First-principles data

With PET-OMat-S (machine-learned potential), we obtain for an ultrathin sheet of ZrSn2S6 a formation energy of -0.74 eV per atom.
With PBEsol, we obtain for ordered Ga0.75Al0.25N (Pm) an electron effective mass of 0.21 electron masses.
With PW91, we obtain for RuTiV2O8 (Imm2) a density of states within about 0.4 eV of the Fermi level of 0.333 states/eV per atom.
With PBE+U, we obtain for Li2NiGaF7 (Ima2) a formation energy of -2.86 eV per atom.
With PBEsol, we obtain for ordered Ba0.5Ca0.5HfO3 (Amm2) (remark: doubtful) a hole mass (harmonic mean over directions) of 2.041 m_e.
Calculations on ordered Ge0.5Si0.5O2 (C2) with PBE yield an electron effective mass of 0.65 electron masses.
With PBEsol, we obtain for ordered MgSn0.25Ge0.25Si0.5N2 (P1) (+2% axial strain along [001] at fixed cross-section) a mean distance to the nearest neighbour of 1.879 Å, a shortest distance from N to its first shell of neighbours of 1.744 Å and a longest distance from N to its first shell of neighbours of 2.132 Å.
Calculations on PtCu2 (C2/m) with PBEsol yield a formation energy of -0.10 eV per atom.
With PBE, we obtain for FeBi (Cmcm) (remark: not the ground state) a magnetic moment of 0.00 μB per atom.
With PBE, we obtain for ordered Si0.5Ge0.5 (P3m1) (-1% strain applied along the [1-100] axis) a calculated smallest direct gap of 0.568 eV.
Calculations on LiNbO3-type zinc metagermanate (R3c) (+2% equibiaxial strain in (10-10), other strain components zero) with PBE yield an electron effective mass of 0.18 electron masses.
With r2SCAN, we obtain for Na2CdSe2O6 (R-3m) a hole mass (harmonic mean over directions) of 4.644 m_e.
As measured, YAs (Fm-3m) has a volume of 24.21 Å³/atom (diffraction). Calculations on NaCl-type yttrium arsenide with PW91 yield a volume of 24.7 Å³ per atom.
With EAM (force field), we obtain for FePt3Ni2 (Pmmm) ((001) plane strained biaxially by +0.5%) an energy relative to the unstrained cell of 0.533 meV/atom and a mean in-plane stress, positive in tension of 1.345 GPa.
With PBE+D3(BJ), we obtain for tetragonal LaOBiS2 (remark: doubtful) a mean electronic relative permittivity of 13.33 and a long-wavelength refractive index (mean over directions) of 3.651.
Calculations on Sn2PtS5Se (Cm) ((100) plane strained biaxially by +2%) with PBE+D3(BJ) yield a longest distance from S to its first shell of neighbours of 2.625 Å and a strain normal to the (100) plane of -0.740 %.
With PBE, we obtain for CdMgC2S6 (R-3) an electron effective mass of 0.51 electron masses.
Calculations on NbWTa2Se8 (P3m1) (at 6 GPa) with PBE+D3(BJ) yield a density of states within about 0.4 eV of the Fermi level of 0.523 states/eV per atom.
With GW (G0W0@PBE), we obtain for ordered AlP0.5As0.5 (P3m1) ((0001) plane strained biaxially by +3%) a calculated smallest direct gap of 2.051 eV.
With PBEsol, we obtain for YSc2AlN4 (C2) ((100) plane strained biaxially by +1.5%) a longest distance from Sc to its first shell of neighbours of 2.358 Å and a strain normal to the (100) plane of -0.706 %.
With RPBE, we obtain for ordered SrTi0.5Zr0.5O3 (Fm-3m) a calculated band gap of 2.56 eV.
Calculations on zinc-blende cadmium(II) sulfide (-3% equibiaxial strain in (001), other strain components zero) with PBE yield an energy relative to the unstrained cell of 19.54 meV/atom and a mean in-plane stress, positive in tension of -3.922 GPa.
Calculations on TiF2Cl2 (Cmmm) (+1% equibiaxial strain in (010), other strain components zero) with CHGNet 0.3.0+D3(BJ) (machine-learned potential) yield an energy relative to the unstrained cell of 1.690 meV/atom and a mean in-plane stress, positive in tension of 1.128 GPa.
Calculations on potassium hexafluorocobaltate(III) (K3CoF6) (Fm-3m) ((001) plane strained biaxially by +4.5%) with MACE-MPA-0 (machine-learned potential) yield a volume of 19.1 Å³ per atom.
Calculations on ordered ZnS0.75Te0.25 (Cm) ((001) plane strained biaxially by -1%) with r2SCAN yield an electron effective mass of 0.19 electron masses.
With rSCAN, we obtain for TiNbAlC (P-3m1) (+2.4% strain applied along the [1-100] axis) (remark: doubtful: the k-mesh, or the interpolation on it, may be too coarse) a density of states within about 0.2 eV of the Fermi level of 0.284 states/eV per atom.
Calculations on Mo3CrN4 (P-6m2) ((0001) plane strained biaxially by +0.8%) with PBEsol yield a strain normal to the (0001) plane of -0.420 %.
Measurements on unstrained TiO2 (P42/mnm) find a volume of 10.40 Å³/atom (diffraction). With LDA, we obtain for rutile TiO2 (P42/mnm) (+0.75% biaxial strain in the (001) plane) a volume of 10.1 Å³ per atom.
With PBE, we obtain for HfZrGe2O8 (I-4) (-0.75% biaxial strain in the (001) plane) a calculated smallest direct gap of 4.081 eV.
With PET-MAD-S 1.6 (machine-learned potential), we obtain for CsY2CAs (P4mm) (+0.5% biaxial strain in the (001) plane) a volume of 35.1 Å³ per atom.
Calculations on InBN2 (P-6m2) with rev-vdW-DF2 (remark: doubtful) yield a lattice constant c of 5.118 Å.
With PBE+D3(BJ), we obtain for AlVO2Se2 (P-6m2) (at a pressure of 2 GPa) (remark: doubtful) a density of states within about 0.2 eV of the Fermi level of 0.524 states/eV per atom and a spin polarisation near the Fermi level of -31.00 %.